Calculated properties

Formula, Symmetry, Case, measured, Functional, Remark, Result
Fe3ZnAl4, P4/mmm, "neutral Al_Fe defect (site 1 of 3), 32 atoms per supercell", -, r2SCAN, doubtful, DOS near E_F (about ±0.4 eV) 0.527 states/eV per atom; spin polarization near E_F -38.03 %; total magnetic moment per cell 14.03 Bohr magnetons; largest local magnetic moment (spin contribution) 2.381 Bohr magnetons
Lu2MoO6, I-42m, -, -, HSE06, -, unit-cell edge length a 4.020 Å; unit cell dimension c 15.13 Å
BaMg2Ag4Zn, R-3m, "Li_Ag defect (13-fold site), 1 in every 16 substituted", -, r²SCAN+SOC, doubtful: it includes the strain energy of another functional's geometry, substitutional energy -0.08 eV
CdZn3Se4, Cm, -, "CdZn3Se4 (alloy, F-43m): band gap 2.46 eV (film, 15 K, photoluminescence)", RS-DDH, -, calculated largest gap near E_F 2.167 eV; calculated E_LUMO − E_HOMO 2.167 eV
CuAuInAlTe4, C2, -, -, LC-ωPBE, -, calculated energy gap 5.41 eV
Sc2HfPd3Ge3, Amm2, -, -, r²SCAN+SOC, -, DOS near E_F (about ±0.2 eV) 0.563 states/eV per atom
(100) In3PAs2 surface, Imm2, 4.3 Å thick film, -, PBEsol, -, IP 5.20 eV
Ti3Ir2Ge3, P-62m, "(10-10) surface, 6.1 Å film", -, PBEsol, -, surface formation energy 2.23 J/m2
L12 FePd3, -, -, "ordered moment 2.73 μB (ordered AuCu3 type, for Fe)", LDA, -, DOS near E_F (about ±0.4 eV) 1.181 states/eV per atom; spin polarization near E_F -54.25 %; largest local magnetic moment (spin contribution) 3.144 Bohr magnetons
Cu4Zn3, R-3, "Al_Zn defect, 8.33% Al substitution", -, optB88-vdW, -, DOS near E_F (about ±0.4 eV) 0.260 states/eV per atom
(101) Ti2TaCo3 surface, P4/mmm, 8.2 Å thick film, -, r²SCAN+rVV10, -, DOS near E_F (about ±0.2 eV) 0.794 states/eV per atom
AgPd2AuO4, P2/m, "S_O defect (3-fold site), 1 in every 12 substituted", -, vdW-DF-C09, doubtful: it includes the strain energy of another functional's geometry, substitutional energy 0.65 eV